DFT results

PBEsol+D3(BJ) gives Ag₂MgI₄ (I4̄2m, no. 121) a K0 of 25 GPa.
Experiment gives bulk CeO2 (Fm-3m) an optical gap of 3.25 eV (from O 2p to Ce 4f states, at an unstated temperature, by diffuse reflectance). HSEsol predicts that fluorite CeO₂(111) surface (15.6 Å film) has a calculated band gap of 3.52 eV.
mBEEF predicts that Al₄RuTaTi₂ (Pmm2, no. 25) has an electronic DOS in a window of about ±0.4 eV centered on the Fermi energy of 0.637 states/eV per atom.
PET-OMAD-S (machine-learned potential) predicts that CsRb3Ge2Cl6Br2 (Amm2) has an atomic volume of 32.3 A^3/atom.
GGA-PBEsol gives SnPdZr(010) surface (Pnma, no. 62) (4.5 Å film) a vacuum work function of 4.47 eV.
r2SCAN+D4 gives Fr₄OCl₂(100) surface (I4/mmm, no. 139) (8.7 Å film) an electron affinity χ of 1.44 eV.
GGA-PBEsol predicts that neutral Fe_{Mn} (8-fold site) in Ni₄FeMn₅ (P4/m, no. 83) (30-atom cell) has an electronic DOS in a window of about ±0.4 eV centered on the Fermi energy of 0.998 states/eV per atom, a spin polarisation near the Fermi level of -8.28 %, a total spin moment per cell of 62.41 Bohr magnetons and a largest local spin magnetic moment μ_spin of 3.415 Bohr magnetons.
GGA-PBEsol predicts that Ba_{K} in TlKTe₅ (Cm, no. 8) (1 in 4) has an electronic DOS in a window of about ±0.4 eV centered on the Fermi energy of 0.223 states/eV per atom.
CHGNet 0.3.0 (machine-learned potential) gives NiBiO4 (I41md) a K0 of 91 GPa.
HSE predicts that Al₅InP₄Sb₂ (P3m1, no. 156) (remark: doubtful: the average over energy may be far from the value at the Fermi level itself, and can even change the other way) has an electronic DOS in a window of about ±0.4 eV centered on the Fermi energy of 0.054 states/eV per atom.
GGA-PBEsol predicts that Ga₂Pu (Fd3̄m, no. 227) has an electronic DOS in a window of about ±0.4 eV centered on the Fermi energy of 1.717 states/eV per atom, a spin polarisation near the Fermi level of 74.16 % and a largest local spin magnetic moment μ_spin of 5.246 Bohr magnetons.
PET-MAD-S 1.6 (machine-learned potential) gives Zn₅Ag₂Rh(100) surface (I4/mmm, no. 139) (9.8 Å film) a γ_surf of 1.22 J m⁻².
PET-OMAD-S (machine-learned potential) gives Ag₃Au₂La₄ (P3̄m1, no. 164) an atomic volume of 24.8 A^3/atom.
HSE gives neutral Snᵢ in Sn₂Hf₂S₅Te₃ (Cm, no. 8) (36-atom cell) an electronic DOS in a window of about ±0.4 eV centered on the Fermi energy of 0.174 states/eV per atom.
r2SCAN-L predicts that Ga_{Sn} (4-fold site) in Sn₄AgPt₂ (R3̄m, no. 166) (1 in 16) has an electronic DOS in a window of about ±0.4 eV centered on the Fermi energy of 0.361 states/eV per atom.
HSE predicts that the (010) surface of Ta5Pt (Cmmm) (20.2 Å film) has a calculated band gap of 0.00 eV.